Simulation summary

r²SCAN+rVV10 run on Cd2PbAs2 (space group P-3m1) finished: calculated band gap = 0.00 eV
r²SCAN+rVV10 run on nickel manganese sulfide NiMnS₂ (space group R3̄m, No. 166) finished: calculated band gap = 0.21 eV
r²SCAN+U run on silver chromium vanadium oxide AgCrVO₄ (space group P1̄, No. 2) finished: calculated band gap = 0.75 eV
r2SCAN run on calcium zinc tin nitride CaZnSnN₂ (space group R3̄m, No. 166) finished: calculated band gap = 1.56 eV
r²SCAN+rVV10 run on As2 Se3 Si3 (space group C2, No. 5) finished: calculated band gap = 1.66 eV
r2SCAN run on Ge1 O6 Si2 (space group P4₂/mnm, No. 136) finished: calculated band gap = 4.70 eV
HSE06 run on rubidium barium mercury antimonide RbBaHgSb (space group P4/nmm, No. 129) finished: calculated band gap = 1.23 eV
r2SCAN run on silver copper gallium selenide AgCuGa₂Se₄ (space group I4̄, No. 82) finished: calculated band gap = 0.55 eV
r2SCAN run on TiVPd2Si2 (space group P21/m) finished: calculated band gap = 0.00 eV
r2SCAN run on bismuth sesquioxide (space group Pnma, No. 62) finished: calculated band gap = 3.15 eV; vs measured: Bi2O3 (β): band gap 2.75 eV (powder, particles about 150 nm)
DD-RSH-CAM run on boron thiophosphate (space group P4̄2c, No. 112) finished: calculated band gap = 4.19 eV; vs measured: BPS4 (alloy, Ibam): band gap 3.3 eV (UV-vis-NIR spectroscopy)
HSE06 run on K3Ir2O6F3 (space group R-3c) finished: calculated band gap = 2.36 eV
HSE06 run on Gd3In5O12 (space group P-6m2) finished: calculated band gap = 2.36 eV
r²SCAN+U run on Mn7Fe16O32 (space group P-1) finished: calculated band gap = 0.30 eV
r2SCAN run on calcium iron oxide Ca₂Fe₂O₇ (space group Fd3̄m, No. 227) finished: calculated band gap = 0.00 eV
r2SCAN run on Ni₃Pd₂ intermetallic (space group R3̄m, No. 166) finished: calculated band gap = 0.00 eV
GW (G₀W₀@r²SCAN) run on o-phosphoric anhydride finished: calculated band gap = 9.82 eV; vs measured: P2O5 (amorphous): optical gap 8.6 eV (UV absorption edge)
HSE06 run on barium magnesium iron oxide BaMgFe₄O₈ (space group P3̄1m, No. 162) finished: calculated band gap = 4.80 eV
r2SCAN run on La₂Ni₁₇ intermetallic (space group P6/mmm, No. 191) finished: calculated band gap = 0.00 eV
HSE06 run on cesium iron hydride Cs₂FeH₈ (space group I4̄2m, No. 121) finished: calculated band gap = 4.31 eV
HSE06 run on cesium osmium bromide Cs₂OsBr₆ (space group I4/mmm, No. 139) finished: calculated band gap = 1.42 eV
OFR2 run on Fe4Co9Al3 (space group Pm-3m) finished: calculated band gap = 0.00 eV
HSE06 run on thallium vanadium fluoride TlVF₃ (space group P6₃mc, No. 186) finished: calculated band gap = 2.89 eV
r2SCAN run on Ti4B2N (space group P21) finished: calculated band gap = 0.00 eV